{"compound": "C4H6ClN3Zn", "space_group": "P21/c", "method": "r2SCAN+rVV10", "volume [Å³/atom]": 10.9, "lab value": "volume 11.45 Å³/atom (293 K, diffraction)"}
{"compound": "Ca2Pd4Ga3Si", "space_group": "P-4m2", "method": "r2SCAN", "reflectance (λ = 450 nm) [%]": 59, "reflectance (λ = 550 nm) [%]": 72, "reflectance (λ = 633 nm) [%]": 74, "reflectance (λ = 650 nm) [%]": 73}